[PBEsol0] tetragonal In2Te5 (space group I4/m), uniaxially strained by +1.5% along [001]: calculated E_gap = 1.81 eV
[GGA-PBEsol] MgLaYO4 (space group I4mm): calculated E_gap = 2.70 eV
[GGA-PBEsol] orthorhombic Cu6InBi (space group Pmm2): calculated E_gap = 0.00 eV
[PBEsol0] ScGaY2N4 (space group P-42m): calculated E_gap = 2.35 eV
[DFT-LDA] rhombohedral ordered AlP0.5As0.5 (space group R3m), (0001)-plane biaxial strain: -1%: calculated E_gap = 1.24 eV
[r²SCAN] Rb4Pd3Ni3S8 (space group C2), -1% biaxial strain in the (001) plane: calculated E_gap = 1.14 eV
[DFT-LDA] orthorhombic Pb3CdTe4 (space group Imma), (100)-plane biaxial strain: -2.4%: calculated E_gap = 0.00 eV
[PBE0@PBE] MgZnO2 (space group P3m1): calculated E_gap = 3.85 eV [experimental value: MgZnO2 (alloy, P63mc): band gap = 4.5 eV (film)]
[GGA-PBE] trigonal NiPt (space group P3m1), (11-20)-plane biaxial strain: -1.6%: calculated E_gap = 0.00 eV [experimental value: unstrained Pt0.5Ni0.5 (alloy, disordered fcc, Fm-3m): band gap = 0 eV (a metal, no gap)]
[SCAN] AlB2-type HfB2 (space group P6/mmm), uniaxially strained by -0.8% along [0001]: calculated E_gap = 0.00 eV [experimental value: unstrained HfB2 (P6/mmm): band gap = 0 eV (a metal, no gap)]
[GGA-PBEsol] Ag2Cu2PI (space group P4mm): calculated E_gap = 0.00 eV
[PBE+D3(BJ)] Zn2SiO4 (space group I-42d), -3% biaxial strain in the (001) plane: calculated E_gap = 2.79 eV [experimental value: unstrained Zn2SiO4 (willemite, R-3): band gap = 5.4 eV]
[HSE06@PBE] monoclinic ordered Sn0.25Si0.75O2 (space group C2/m), uniaxially strained by +2% along [010]: calculated E_gap = 4.80 eV
[r²SCAN] monoclinic Ru6PdNiSi4 (space group Pm): calculated E_gap = 0.00 eV
[GW (G₀W₀@LDA)] rock-salt LiH, uniaxial ε_[111] = +1.6%, ε_⊥ = 0: calculated E_gap = 4.64 eV
[GGA-PBEsol] monoclinic ordered Sn0.75Ge0.25 (space group C2/m), uniaxially strained by +0.75% along [100]: calculated E_gap = 0.00 eV